Calculated properties

Q: What does PET-OMAD-S (machine-learned potential) give for B2 nickel monoaluminide (Pm3̄m) (remark: without LO-TO splitting)?
A: The highest-frequency Γ mode without LO–TO splitting is 297 cm-1.

In the lab, Hf2InC (P63/mmc) shows a density of 11.57 g/cm³ (theoretical density from lattice parameters) and a = 3.304 Å (powder, X-ray diffraction).
Q: What does DFT (PBEsol) give for hafnium indium carbide MAX phase?
A: The theoretical density is 11.66 g cm⁻³, the average nearest-neighbor distance is 2.468 angstrom, the unit cell dimension a is 3.289 angstrom, the unit-cell parameter c is 14.71 angstrom and the average Hf-site bond length (3 nearest neighbors) is 2.253 angstrom.

Q: What does r2SCAN meta-GGA give for rock salt hafnium nitride (10 GPa)?
A: The EPC constant λ is 0.874 and the electron mean free path (EMFP) at 300 K is 5.059 nm.

When RuP2 (Pnnm) is measured, the volume is 14.42 Å³/atom (diffraction).
Q: What does DFT (PBE) give for marcasite ruthenium diphosphide?
A: The cell volume per atom is 14.7 Å³/atom.

Experimentally, SiO2 (P42/mnm) at ambient pressure has a volume of 7.75 Å³/atom (diffraction).
Task: estimate the DFT-LDA result for stishovite (SiO2) (P42/mnm) (at 4 GPa).
Answer: cell volume per atom 7.6 Å³/atom

Q: What does DFT (PBEsol) give for C₂NTaTi₂ (P3̄m1)?
A: The elastic tensor component C33 is 548.1 GPa, the elastic tensor component C44 is 229.6 GPa, the direction-averaged Drude plasma frequency is 6.323 eV, the intraband plasma energy for polarisation parallel to the basal plane is 6.447 eV, the c-axis Drude plasma frequency is 6.068 eV and the orientation-averaged ρλ product is 8.470 10⁻¹⁶ Ω m².

Task: estimate the DFT (PBEsol) result for RbLiS (rubidium lithium sulfide) (P4/nmm).
Answer: elastic tensor component C13 17.95 GPa, elastic tensor component C33 39.09 GPa, elastic tensor component C44 13.66 GPa, polycrystalline Poisson's ratio ν (Hill average) 0.244, polycrystalline longitudinal elastic wave velocity vl 4.054 km/s and polycrystalline shear wave velocity 2.360 km/s

Experiment gives Re (P63/mmc) a volume of 14.71 Å³/atom (diffraction).
Q: What does DFT (PBE) give for hcp rhenium?
A: The cell volume per atom is 14.9 Å³/atom.